compound  space group  system  functional  remark  result  observed
Ta  P6/mmm  -  r2SCAN  -  density ρ 16.11 g/cm3; atomization energy per atom 7.84 eV atom⁻¹; DOS at the Fermi level 0.841 per eV per atom  Ta (Im-3m): density = 16600 kg/m³ (at STP), cohesive energy = 186.8 kcal/mol (298 K)
CoGe₇  P4/mmm  -  r2SCAN  the magnetic order is undecided  maximum local moment m_max 0.90 μ_B; saturation magnetization 0.07 T; magnitude of the spin polarization at the Fermi level 11 %; energy gain of the FM state over the most stable alternative spin configuration 3 meV per magnetic atom  -
mullite-type Bi₂Ga₄O₉  -  -  r2SCANh  -  calculated E_g 4.19 eV  band gap = 2.75 eV (powder)
Hf2Ti5  R-3m  (10-17) surface  PBEsol  -  specific surface energy 1.94 J m-2  -
KLi2(OH)3  P21/m  -  HSE06  -  calculated E_g 6.62 eV  -
CuAl₃O₆  P-3m1  -  r2SCAN  the magnetic order is undecided  net magnetization 0.20 μ_B/atom  -
LaMg₂ScO₅  Cmcm  -  r2SCAN  -  density ρ 4.91 g/cm3; atomization energy per atom 6.17 eV atom⁻¹  -
YAl₃S₆  C2/c  -  r2SCAN  -  net magnetization 0.00 μ_B/atom  -
ScTa2Mo2Co10Zn5  I4/mmm  -  r2SCAN  the magnetic order is undecided  maximum local moment m_max 1.39 μ_B; saturation magnetization 0.07 T; magnitude of the spin polarization at the Fermi level 17 %; energy gain of the FM state over the most stable alternative spin configuration -87 meV per magnetic atom  -
C₂NF₃  Pnma  -  HSE06+D3  -  V/N 16.3 Å³ per atom  -
(001)-oriented Fe₅AlB₂ surface  I4/mcm  -  r2SCAN  -  specific surface energy 2.12 J m-2  -
La₃AcAl₄O₁₂  I4/mmm  -  HSE06  -  net magnetization 0.00 μ_B/atom  -
(010)-oriented Cs₄(CN)Cl₃ surface  Aem2  -  r2SCAN  -  specific surface energy 0.21 J m-2  -
MgAl₂Se₄  P-42m  -  r2SCAN+rVV10  -  net magnetization 0.00 μ_B/atom  -
CaCu₃SnTc₃O₁₂  R-3  transition: Curie  HSE06 fit to orders  -  θ_CW (HSE06, fit to magnetic configurations) -569 K  -
Cu₈Bi  C2/m  -  r2SCAN  -  density ρ 9.50 g/cm3; signed distance to the hull of all other phases (positive above) 24 meV/atom; atomization energy per atom 3.69 eV atom⁻¹; DOS at the Fermi level 0.32 per eV per atom  -